DFT results

When Nb2Rh6B [No. 186] is calculated with DFT-r2SCAN, the computed VBM–CBM gap is 0.00 eV.
When Fe3AuN [No. 221] is calculated with DFT-r2SCAN, the magnetic moment per atom is 1.63 μB/atom.
When CeCo2Al9 [P6/mmm] is calculated with DFT-r2SCAN, the computed VBM–CBM gap is 0.00 eV.
We ran DFT-HSE06 on Ra2LaPaO6 [C2/m] and found that its atomic volume is 18.3 A^3/atom.
When KLi2Bi [P63/mmc] is calculated with DFT-HSE06, the computed smallest direct gap is 0.61 eV.
When YBi [No. 221] is calculated with DFT-r2SCAN, the largest local moment is 0.05 μ_B, the saturation magnetization is 0.01 T, the absolute spin polarisation at the Fermi level is 30 % and the energy gain of the FM state over the most stable alternative spin configuration is 0.3 meV per magnetic atom.
We ran DFT-r2SCAN on ReCoOsIr5 [No. 129] and found that its bulk modulus is 353 GPa.
When Pt2NiGe [No. 69] is calculated with DFT-r2SCAN, the G-modulus is 62 GPa and the Young's modulus E is 170 GPa.
We ran DFT-PBEsol on V2Mn2AlC3 [P63/mmc] and found that its magnetic moment per atom is 0.00 μB/atom.
We ran r2SCAN+rVV10 on RbAu4In4 [No. 87] and found that its formation enthalpy is -0.27 eV/atom.
We ran G0W0 from r2SCAN, before the exciton on LiSiBO4 [No. 82] and found that its computed E_g (G0W0, no excitonic correction) is 10.28 eV.
When LiTaOCl4 [No. 82] is calculated with r2SCAN+rVV10, the mass per unit volume is 3.96 g/cm3, the ΔE vs. competing phases is 40 meV per atom and the E_coh per atom is 4.64 eV/atom.
We ran PBE0 on TlAlF6 [P-31c] and found that its computed VBM–CBM gap is 6.10 eV.
When beta-C3N4 is calculated with DFT-r2SCAN, the atomic volume is 6.1 A^3/atom.
We ran r2SCANh on KCaSb [No. 129] and found that its formation enthalpy is -1.01 eV/atom.
We ran DFT-PBE on Nb3Ni3Si2B [P-62m] and found that its mass per unit volume is 7.46 g/cm3, its ΔE vs. competing phases is 169 meV per atom, its E_coh per atom is 6.15 eV/atom and its DOS at the Fermi level is 1.08 per eV per atom.
When α-quartz-type FePO4 [No. 152] is calculated with r2SCAN+U, the mean Li half-cell voltage on discharge to 1.5 V is 2.70 V, the lithium storage capacity with a lower cutoff voltage of 1.5 V is 533 mAh/g, the ΔV/V_0 after Li uptake to a lower cutoff of 1.5 V is 7 % and the theoretical Fe redox share of the capacity, assuming full reduction is 100 %.
When Ba4Mg3(CO3)6(C2O4) [No. 2] is calculated with PBE0, the magnetic moment per atom is 0.00 μB/atom.
When BaRhSi [No. 129] is calculated with optB86b-vdW, the atomic volume is 27.1 A^3/atom.
When AgScTe2 [No. 122] is calculated with DFT-HSE06, the atomic volume is 34.3 A^3/atom.
When ordered Cs0.5Li0.5Au [No. 59] is calculated with DFT-r2SCAN, the magnetic moment per atom is 0.00 μB/atom.
We ran DFT-r2SCAN on EuBr3 [No. 63] and found that its largest local moment is 6.37 μ_B, its saturation magnetization is 0.56 T, its absolute spin polarisation at the Fermi level is 83 % and its energy gain of the FM state over the most stable alternative spin configuration is 1 meV per magnetic atom.
When YbCO [No. 12] is calculated with the Hubbard-I limit (on PBEsol, with multiplets scaled to measurement), the valence-band-to-4f charge-transfer energy is 3.9 eV and the Ln valence from DFT+Hubbard-I is 3.
When CaThBr6 [No. 51] is calculated with DFT-HSE06, the computed VBM–CBM gap is 3.29 eV.
We ran DFT-PBE on Zr4SiSb2 [No. 140] and found that its formation enthalpy is -0.75 eV/atom.
When CeNiGe3 [No. 65] is calculated with DFT-r2SCAN (remark: the magnetic order is undecided), the largest local moment is 0.87 μ_B, the saturation magnetization is 0.00 T, the absolute spin polarisation at the Fermi level is 0.0 % and the energy gain of the FM state over the most stable alternative spin configuration is -3 meV per magnetic atom.
When Cs4NaGdTe4 [No. 82] is calculated with DFT-PBE, the atomic volume is 55.4 A^3/atom.
We ran DFT-r2SCAN on ZrTaN2 [P63/mmc] and found that its atomic volume is 11.2 A^3/atom.
When SnSe2 [No. 227] is calculated with DFT-PBE, the magnetic moment per atom is 0.00 μB/atom.
When Cr2OF3 [No. 5] is calculated with r2SCAN+U, the mass per unit volume is 4.21 g/cm3 and the ΔE vs. competing phases is 69 meV per atom.
When beta-HfB2O5 is calculated with PBE0, the magnetic moment per atom is 0.00 μB/atom.
We ran DFT-PBE on MoNiP [P-62m] and found that its mass per unit volume is 8.31 g/cm3, its ΔE vs. competing phases is -44 meV per atom, its E_coh per atom is 5.42 eV/atom and its DOS at the Fermi level is 0.84 per eV per atom. In the lab, it shows a density of 8.26 g/cm³ (ordered Fe2P (C22) type, measured density).